* AlGaAu2O4 (#164): r2SCAN magnetic moment 0.0 μ_B/atom
* MnSiB2O6 (#148): r²SCAN+U elastic shear modulus 95 GPa, E-modulus 242 GPa
* V3HfO8 (#7): r²SCAN+U calculated smallest direct gap 0.78 eV
* AlCa3Sb3 (#62): r²SCAN+rVV10 elastic shear modulus 28 GPa, E-modulus 68 GPa; vs lab value: shear modulus 24.6 GPa (speed of sound)
* Ti3HfBa4O12 (#160): r2SCAN (remark: without LO-TO splitting) highest Γ-point phonon frequency 768 cm^-1
* InSnBi (P63/mmc), (11-20) surface: r²SCAN+rVV10 vacuum work function 4.1 eV
* (PH4)Cl·3HF (#1): r²SCAN+rVV10 incompressibility 15 GPa
* VCu2Te2 (#164): Meep, on r²SCAN with the gap of HSE06 WGP extinction ratio at 193 nm 31.4 dB, transmission of the wire grid at 193 nm 26 %
* Al2MgSiN4 (#121), temperature: 300, grain: 20: Boltzmann equation in r²SCAN lattice thermal conductivity (κxx + κyy + κzz)/3 at 300 K (r2SCAN, BTE) 123.58 W/(m·K), worst-direction phonon thermal conductivity kph at 300 K (Boltzmann transport, r2SCAN) 119.03 W/(m·K), κL,max/κL,min at 300 K (r2SCAN, BTE) 1.06, mean phonon Γ/ω at 300 K (r2SCAN BTE) 0.23 %, coherence fraction κC/(κP + κC) at 300 K from r2SCAN BTE calculations 0.15 %, r2SCAN orientationally averaged lattice thermal conductivity κ_lat for 20 nm grains at 300 K 20.7 W/(m·K)
* wurtzite BP (P63mc): r2SCAN volume 12 Å3/atom; vs lab value: BP (F-43m): volume 11.77 Å³/atom (diffraction)
* scrutinyite-type SnO2: r2SCAN formation energy per atom -1.9 eV per atom; vs lab value: SnO2 (rutile, P42/mnm): formation enthalpy -138.8 kcal/mol
* Li2AgPO4 (Pmn21): a calculation of effective masses (r²SCAN on HSE06's structure, without spin-orbit coupling) energy separation between the CBM and the opposite-spin conduction band edge 0.00 eV, vertical energy gap from the conduction band edge to the next band up 2.17 eV, smallest energy separation to the next band among states near the valence band maximum 0.00 eV, hole effective mass in the lightest direction 1.19 m_0, mh* along the heaviest direction 9.34 m_0, depth of the highest opposite-spin valence state below the valence band maximum 0.00 eV